Calculated properties

[PBEsol] orthorhombic AlLu2O7Ta (space group #63): harmonic average of the effective mass of holes over crystal directions = 1.671 m_e
[HSE06] tetragonal NbRh2 (space group #139): calculated band gap Eg = 0.00 eV
[rev-vdW-DF2] trigonal Hf2S2Se4Ta (space group #156): cell parameter a = 3.607 Å, length of lattice vector c = 18.21 Å, mass density = 7.427 g/cm3, average distance from each atom to its closest neighbor = 2.593 Å
[rVV10] orthorhombic CCl2F3I (space group #64): calculated band gap Eg = 1.81 eV
[AM05] tetragonal Cs2I5Rh (space group #123) (remark: doubtful): density of electronic states g(E) within roughly 0.2 eV on either side of the Fermi level = 1.329 states/eV per atom
[B3PW91] LaAlTiO5 (space group C2/c), +3% biaxial strain in the (001) plane: calculated band gap Eg = 5.39 eV
[SevenNet-l3i5+D3(BJ) (machine-learned potential)] monoclinic GdRbSSe (space group #10): average volume per atom = 28.9 Å³ per atom
[PET-OMat-S (machine-learned potential)] tetragonal Al2CoCu (space group #123), with the lattice vectors of RuCuAl2: lowest optical-branch frequency at the BZ center (negative for an imaginary mode) = 131.2 cm-1
[PBEsol] alpha-cristobalite-like CO2 (space group #92): harmonic average of the effective mass of holes over crystal directions = 1.403 m_e
[r2SCAN+rVV10] MoRhNi2 (space group P4/mmm): average volume per atom = 12.4 Å³ per atom
[rev-vdW-DF2] monoclinic MoRe2Te6 (space group #12), under an applied pressure of 4 GPa: density of electronic states g(E) within roughly 0.2 eV on either side of the Fermi level = 0.496 states/eV per atom
[PBEsol] Sn3Ge3SeS3Te2 (space group P1), P1 order with 50% unlike pairs (remark: doubtful: the cells may differ in a second way, such as a distortion that only some of them made, so their differences needn't come from the stated change): E − E(Cm ordering) = -0.258 meV atom⁻¹
[BLYP] tetragonal In3Pt (space group #139): average volume per atom = 24.6 Å³ per atom
[r²SCAN] In2AlS4 (space group I-4): formation energy = -0.80 eV per atom
[r²SCAN] pyrite-type NiP2: cell parameter a = 5.436 Å, mass density = 4.988 g/cm3, average distance from each atom to its closest neighbor = 2.205 Å; vs measured: a = 5.483 Å (pyrite, 298 K), density 4.7 g/cm³ (pyrite)
[PBEsol] rhombohedral CdO3Sn (space group #155), with the lattice vectors of ZnSnO3: electron effective mass m* = 0.21 m_e
[r2SCAN-L] rhombohedral CsO3RbSn2 (space group #166), +2.4% shear, axes [1-100] and [0001]: harmonic average of the effective mass of holes over crystal directions = 0.279 m_e, strain energy per atom = 0.813 meV atom⁻¹, σ_shear = 0.367 GPa
[PBEsol] fluorite HfO2: average volume per atom = 10.7 Å³ per atom; vs measured: volume 11.15 Å³/atom (diffraction)
[r²SCAN] fcc Ni, under uniaxial strain of -1.5% in the [111] direction: density of electronic states g(E) within roughly 0.2 eV on either side of the Fermi level = 1.295 states/eV per atom, average Fermi velocity = 3.376 10⁵ m/s, spin polarization near the Fermi level = -78.15 %, max. atomic spin moment ms = 0.734 μB, strain energy per atom = 2.841 meV atom⁻¹, applied uniaxial stress (σ > 0 for tension) = -5.521 GPa; vs measured: unstrained Ni (Fm-3m): ordered moment 0.62 μB (for Ni, neutron scattering)
[PBEsol+DMFT] monoclinic B4Co3Fe (space group #6), under uniaxial strain of -1.5% in the [010] direction: max. long-lived d moment (PM state) = 0.575 μB, maximum short-time (τ = 0) d-shell moment = 1.771 μB, quasiparticle mass enhancement factor m*/mb = 1.635
[HSE06] monoclinic HfO4V (space group #12): minimum first-shell coordination distance d_min of V = 1.661 Å, maximum distance from V to its first-shell neighbors = 1.661 Å
[SG4] rhombohedral La3Pd2Pt7 (space group #166): average volume per atom = 18.7 Å³ per atom
[HSE06] NiAs-type MgS: calculated direct band gap = 4.690 eV, energy difference ΔE with respect to the zincblende phase = 5.56 meV atom⁻¹
[LDA] tetragonal MnRbTe2 (space group #119): average volume per atom = 30.8 Å³ per atom
[PBEsol] MgAgHg2Te4 (space group Ama2): formation energy = -0.23 eV per atom
[HSE06] B1-MoN (space group #225): calculated band gap Eg = 0.00 eV; vs measured: band gap 0 eV (B1, a metal, no gap)
[r²SCAN] tetragonal Cu2GeTe4Zn (space group #82), under an applied pressure of 1.5 GPa: average volume per atom = 26.5 Å³ per atom
[PBEsol+DMFT] CrPt3 (space group P63/mmc): max. long-lived d moment (PM state) = 3.187 μB, maximum short-time (τ = 0) d-shell moment = 3.526 μB
[HSE06] Hg2Zn3SSe4 (space group R3m): cell parameter a = 4.121 Å, length of lattice vector c = 50.79 Å, mass density = 6.304 g/cm3, average distance from each atom to its closest neighbor = 2.485 Å
[r²SCAN] monoclinic BaFe2O14P4 (space group #15) (remark: not the ground state; doubtful: it includes the strain energy of another functional's geometry): formation energy = -2.44 eV per atom
[HSE06] MgCoPb (space group P4/nmm): bulk modulus K = 69 GPa
[HSE06+D3] triclinic Cl4GaHg (space group #2), under uniaxial strain of -1.2% in the [100] direction: calculated band gap Eg = 3.94 eV